Calculated properties

YMnFeGe2 [I-4m2, no. 119], +1.5% biaxial strain in the (001) plane / LDA / volume: 15.6 Å³ per atom
γ-TeO2, +2% uniaxial strain along [001], other dimensions held / DSH+SOC / reflectance at 589 nm: 11.51 % / refractive index at 589 nm: 2.027 / extinction coefficient at 589 nm: 0.000 / refractive index at 193 nm: 2.713 / extinction coefficient at 193 nm: 0.970 [experiment: unstrained TeO2 (phase not stated): refractive index = 2.26 (single crystal, at 630 nm, anomalous Bragg diffraction geometry)]
UIn3 [Pm-3m] / HISS (remark: not the ground state) / net magnetic moment: 0.74 μB per atom
L12 TiAl3 [Pm-3m, no. 221] / LDA / bulk modulus: 118 GPa [experiment: TiAl3 (tI8, I4/mmm): bulk modulus = 105.6 GPa (polycrystal, average of single-crystal constants)]
BaLaNO [Pca2_1, no. 29] / MACE-MPA-0 (machine-learned potential) (remark: doubtful: it relaxed to a cell whose proportions differ from the given one's by over 8%) / formation energy: -1.97 eV per atom
GdCuSTe [R-3m, no. 166] / TASK / net magnetic moment: 1.75 μB per atom
epsilon-In2S3, +0.75% uniaxial strain along [0001] / r²SCAN / mean electron effective mass: 0.10 electron masses
C6H12N2S4 [P-1, no. 2] / HSE06+D3(BJ) / calculated band gap: 1.34 eV
fcc Ti / r²SCAN / volume: 17.4 Å³ per atom [experiment: Ti (P63/mmc): volume = 17.64 Å³/atom (diffraction)]
C2H8MgN2O4S2 [P21/c], at 8 GPa / rVV10 / calculated band gap: 3.57 eV
HfZr2Rh3 [Immm, no. 71], -1% biaxial strain in the (001) plane / OFR2 / density of states within about 0.2 eV of the Fermi level: 0.410 states/eV per atom / energy relative to the unstrained cell: 3.421 meV/atom / mean in-plane stress, positive in tension: -3.073 GPa
MgZn4S4Te [I-4m2, no. 119] / TASK / hole mass (harmonic mean over directions): 0.500 m_e
C18H10F6 [P-1], at 2 GPa / r²SCAN / calculated band gap: 1.38 eV
ZnNbF6 [Fm-3m], -1.5% biaxial strain in the (001) plane, other dimensions held / r²SCAN (remark: doubtful: the average over energy may be far from the value at the Fermi level itself, and can even change the other way) / density of states within about 0.2 eV of the Fermi level: 1.838 states/eV per atom
Rb3Cl2Br [P-3m1], on the lattice of K3Cl2Br / HSE06@PBE / calculated band gap: 6.13 eV
CI3F [Pnma, no. 62], at 4.5 GPa / r²SCAN+D3(BJ) (remark: doubtful) / mean electron effective mass: 1.24 electron masses